DFT results

Formula  Space group  Case  Functional  Remark  Result  experiment
PbSiGe2  Amm2  +1.6% uniaxial strain along [100]  OFR2  -  DOS within ~0.2 eV of E$_{F}$ 0.067 states/eV per atom  -
NbWRuNi$_{5}$  Pmm2  -3% isotropic strain within the (001) plane  PBEsol  -  DOS within ~0.2 eV of E$_{F}$ 1.167 states/eV per atom; strain energy per atom 23.59 meV per atom; half-trace of the in-plane stress tensor (compression negative) -10.85 GPa  -
MgAuP  P6$_{3}$/mmc  -  LDA  -  DOS within ~0.2 eV of E$_{F}$ 0.168 states/eV per atom  -
MoPt$_{5}$Cu$_{4}$  P4/mmm  +2% isotropic strain within the (001) plane  r²SCAN  -  DOS within ~0.2 eV of E$_{F}$ 0.708 states/eV per atom; strain energy per atom 6.244 meV per atom; half-trace of the in-plane stress tensor (compression negative) 3.139 GPa  -
UPtSn  F$\bar{4}$3m  -  HSE03  -  DOS within ~0.2 eV of E$_{F}$ 1.497 states/eV per atom; spin polarization near the Fermi level 72.05 %; maximum local spin moment 2.125 Bohr magnetons  -
NbS2  P-6m2  at 4 GPa  r²SCAN+D3(BJ)  -  DOS within ~0.2 eV of E$_{F}$ 0.844 states/eV per atom; mean carrier speed at the Fermi energy 2.674 10⁵ m/s  -
PtZrVTe$_{6}$  Cm  -  r²SCAN+rVV10  doubtful  DOS within ~0.2 eV of E$_{F}$ 0.422 states/eV per atom; spin polarization near the Fermi level 41.23 %  -
Sc$_{6}$Sn$_{2}$N  P$\bar{3}$m1  -  r²SCAN+rVV10  -  DOS within ~0.2 eV of E$_{F}$ 1.207 states/eV per atom  -
TaMnIrNi  Pmmm  cell parameters taken from VMnIrNi  HSE06  -  DOS within ~0.2 eV of E$_{F}$ 0.340 states/eV per atom; spin polarization near the Fermi level -65.58 %; maximum local spin moment 3.156 Bohr magnetons  -
B19 TiAu  Pmma  -  PBEsol  -  DOS within ~0.2 eV of E$_{F}$ 0.977 states/eV per atom; mean carrier speed at the Fermi energy 3.149 10⁵ m/s; spin polarization near the Fermi level 7.57 %; maximum local spin moment 0.411 Bohr magnetons  ordered moment = 0.15 μB (orthorhombic Pmma, for Ti, neutron diffraction)
Mg$_{4}$IrPtAl$_{2}$  P$\bar{6}$m2  -  WC  -  DOS within ~0.2 eV of E$_{F}$ 0.445 states/eV per atom  -
TiSb$_{3}$P  Pm  uniaxially strained by +2% along [010]  LDA  -  DOS within ~0.2 eV of E$_{F}$ 0.699 states/eV per atom; uniaxial stress (tension positive) 1.609 GPa  -
Zr6MnSn2  P-62m  -  PBEsol  -  DOS within ~0.2 eV of E$_{F}$ 1.091 states/eV per atom; modulus of rigidity (Hill average) 42.90 GPa; Hill Young's modulus E$_{H}$ 114.4 GPa; C11 170.2 GPa; C12 81.13 GPa; C13 98.73 GPa  -
BaRu2Ge2  Fddd  at 4.5 GPa  r²SCAN  -  DOS within ~0.2 eV of E$_{F}$ 0.261 states/eV per atom  -
Ni2B  I4/mcm  +6.75% shear strain between [001] and [100]  LDA  -  DOS within ~0.2 eV of E$_{F}$ 0.606 states/eV per atom  -
Ti2InN  P63/mmc  +3% biaxial strain in the (0001) plane  MS-PBEl  -  DOS within ~0.2 eV of E$_{F}$ 0.594 states/eV per atom; strain energy per atom 17.14 meV per atom; half-trace of the in-plane stress tensor (compression negative) 6.204 GPa  -
MnNi$_{6}$  R$\bar{3}$m  -  PBEsol  -  DOS within ~0.2 eV of E$_{F}$ 1.683 states/eV per atom; spin polarization near the Fermi level -48.99 %; maximum local spin moment 0.617 Bohr magnetons  -
V$_{5}$AlC$_{2}$  P$\bar{6}$m2  -  r²SCAN  -  DOS within ~0.2 eV of E$_{F}$ 0.859 states/eV per atom  -
Hf$_{8}$NiPd  P4/mmm  uniaxially strained by -1% along [110]  PBEsol  -  DOS within ~0.2 eV of E$_{F}$ 1.009 states/eV per atom; strain energy per atom 0.777 meV per atom; uniaxial stress (tension positive) -1.128 GPa  -
NiCl$_{3}$  R$\bar{3}$c  -  vdW-DF2  -  DOS within ~0.2 eV of E$_{F}$ 0.627 states/eV per atom; spin polarization near the Fermi level 37.95 %; maximum local spin moment 0.726 Bohr magnetons  -
LaYSbBi  R3m  uniaxially strained by +2% along [11$\bar{2}$0]  PBEsol  -  DOS within ~0.2 eV of E$_{F}$ 0.165 states/eV per atom; mean carrier speed at the Fermi energy 5.990 10⁵ m/s; strain energy per atom 2.342 meV per atom; uniaxial stress (tension positive) 1.193 GPa  -
Pt$_{2}$CuAgGa$_{4}$  Pm  -  r²SCAN  -  DOS within ~0.2 eV of E$_{F}$ 0.264 states/eV per atom  -
Ba$_{2}$IrO$_{6}$  Fm$\bar{3}$m  +1.5% isotropic strain within the (110) plane  vdW-DF2  -  DOS within ~0.2 eV of E$_{F}$ 0.646 states/eV per atom  -
6R-TaS$_{2}$  -  uniaxial [1$\bar{1}$00] strain of -2.4%, laterally clamped  r²SCAN+D3(BJ)  -  DOS within ~0.2 eV of E$_{F}$ 0.535 states/eV per atom; strain energy per atom 7.515 meV per atom; uniaxial stress (tension positive) -5.227 GPa  -